Simulation summary

HfTa4Mo (Amm2, no. 38) by DFT-LDA -> calculated band gap E_g 0.00 eV
TiW2NiSi4 (Pm, no. 6), uniaxial strain ∥ [010]: +2.4% by OFR2 -> electronic DOS in a window of about ±0.2 eV centered on the Fermi energy 0.652 states/eV per atom
CoPd2Zn (P4mm, no. 99), (001) biaxial strain, ε = -0.75% by r2SCAN meta-GGA -> avg. in-plane stress (+ = tension) -1.386 GPa
WPt7 (Fm-3m, no. 225) by EAM (force field) -> longitudinal wave speed c_L in a polycrystal 3.850 km/s, transverse sound velocity v_t of the polycrystalline aggregate 1.550 km/s, elastic Debye temperature θ_D 210.3 K
Sc10CoRu (P-1, no. 2) by DFT (PBEsol) -> formation energy from the elements -0.15 eV/atom
AlSbSiS (P3m1, no. 156), lattice fixed to that of AlAsSiS by mBEEF -> electronic DOS in a window of about ±0.2 eV centered on the Fermi energy 0.064 states/eV per atom
MgHg2Zn2Se5 (R3m, no. 160), lattice fixed to that of CdHg2Zn2Se5 by PET-OMat-S (machine-learned potential) -> B_0 42 GPa
Fe2Al (P-3m1, no. 164) by revTPSS (remark: doubtful: it includes the strain energy of another functional's geometry) -> formation energy from the elements -0.23 eV/atom
HfNbCS (P63mc, no. 186) by DFT-LDA -> electronic DOS in a window of about ±0.4 eV centered on the Fermi energy 0.354 states/eV per atom
YNiS3 (Pnma, no. 62) by DFT-LDA -> electronic DOS in a window of about ±0.4 eV centered on the Fermi energy 0.466 states/eV per atom
TaTiPtAl3 (P-3m1, no. 164), P-3m1-ordered, unlike-pair fraction 62% by PET-MAD-S 1.6 (machine-learned potential) -> formation energy from the elements -0.73 eV/atom
L10 PtFe, (001) biaxial strain, ε = -0.8% by DFT (PBEsol) (remark: not the ground state) -> cell parameter a 2.681 Å, cell parameter along the c axis 3.678 Å, density 15.76 g/cc, average distance from each atom to its closest neighbor 2.641 Å, shortest Fe–neighbor distance in the first coordination shell 2.641 Å, longest Fe–neighbour distance in the first coordination sphere 2.681 Å [experimental value: unstrained PtFe (P4/mmm): a = 2.722, c = 3.7 Å; unstrained PtFe (tetraferroplatinum, tetragonal, P4/mmm): density = 15.16 g/cm³]
BaAl2TiO6 (R3, no. 146), R3-ordered, unlike-pair fraction 33% by MACE-MPA-0 (machine-learned potential) -> formation energy from the elements -3.08 eV/atom
Sc2GeAt2 (R-3m, no. 166) by HSE06+D3(BJ) -> calculated band gap E_g 0.41 eV
Pd2Co3In2 (C2/m, no. 12) by DFT-LDA -> electronic DOS in a window of about ±0.2 eV centered on the Fermi energy 1.131 states/eV per atom, spin polarization around the Fermi energy -60.93 %, largest atomic spin magnetic moment 1.400 μB
SrCa2YTe4 (P2/m, no. 10) by MACE-MPA-0 (machine-learned potential) -> B_0 38 GPa
KGaTe2 (I-42d, no. 122) by r2SCAN meta-GGA (remark: doubtful: the cell is unstable against strain in DFT) -> stiffness matrix element C11 47.81 GPa, stiffness matrix element C12 19.04 GPa, stiffness matrix element C13 15.08 GPa, stiffness matrix element C33 17.64 GPa, stiffness matrix element C44 10.69 GPa
BaAu2SnSeS3 (P1, no. 1) by r2SCAN meta-GGA -> hole eff. mass (directional harmonic avg.) 0.508 m_0
Sc2CoGaGe (C2/m), -4.5% uniaxial strain along [100] by BEEF-vdW -> electronic DOS in a window of about ±0.2 eV centered on the Fermi energy 0.669 states/eV per atom
Pt5Cu3 (Cmmm, no. 65) by r2SCAN+rVV10 -> electronic DOS in a window of about ±0.2 eV centered on the Fermi energy 0.771 states/eV per atom
chi-WCo3, +1.6% equibiaxial strain in (10-10), other strain components zero by PBEsol+DMFT -> max. long-lived d moment (PM state) 0.231 μB, maximum instantaneous local moment of a d shell 1.469 μB, ratio of the quasiparticle effective mass to the band mass 1.533
NbC (P-6m2) by HSE06 hybrid DFT -> average volume per atom 11.4 Å3/atom [experimental value: NbC (Fm-3m): volume = 11.16 Å³/atom (diffraction)]
Rb2K2HgP2 (R-3m) by DFT (PBEsol) -> hole eff. mass (directional harmonic avg.) 1.876 m_0, G_Hill 8.29 GPa, isotropic Young's modulus in the Voigt–Reuss–Hill (VRH) scheme 21.32 GPa, stiffness matrix element C11 29.18 GPa, stiffness matrix element C12 11.15 GPa
AgCu4CoSn2 (Pmm2, no. 25) by optPBE-vdW -> electronic DOS in a window of about ±0.2 eV centered on the Fermi energy 0.593 states/eV per atom, spin polarization around the Fermi energy -34.98 %, largest atomic spin magnetic moment 0.812 μB
BaSrCaPbSe4 (P-1, no. 2), P-1-ordered by DFT (PBEsol) (remark: doubtful: it relaxed to a cell whose proportions differ from the given one's by over 8%) -> hole eff. mass (directional harmonic avg.) 0.601 m_0, relative energy vs. P2/m ordering -11.61 meV atom⁻¹
Sc2IrNi2Pt (C2/c) by DFT (PBEsol) -> B_0 190 GPa
cubic perovskite TiLaO3 by SCAN (remark: doubtful: it includes the strain energy of another functional's geometry) -> formation energy from the elements -3.56 eV/atom
NaSb3O4Br2 (Amm2) by DD-RSH-CAM+SOC -> calculated band gap E_g 2.92 eV
Sr2ZnF6 (I4/mmm, no. 139) by SevenNet-l3i5 (machine-learned potential) -> stiffness matrix element C11 135.9 GPa, stiffness matrix element C12 27.59 GPa, stiffness matrix element C13 51.49 GPa, stiffness matrix element C33 69.36 GPa, stiffness matrix element C44 -16.58 GPa
Ti2Ta3Si4 (P21/c), on the lattice of Hf2Ta3Si4 by HSE12+SOC -> electronic DOS in a window of about ±0.4 eV centered on the Fermi energy 0.307 states/eV per atom
Ti2FeIr2CuGa2 (P-4m2, no. 115) by r2SCAN meta-GGA -> electronic DOS in a window of about ±0.2 eV centered on the Fermi energy 0.388 states/eV per atom, spin polarization around the Fermi energy 16.58 %, largest atomic spin magnetic moment 2.014 μB
Fr3CsBrCl3 (Amm2, no. 38) by DFT (PBEsol) (remark: doubtful) -> hole eff. mass (directional harmonic avg.) 1.467 m_0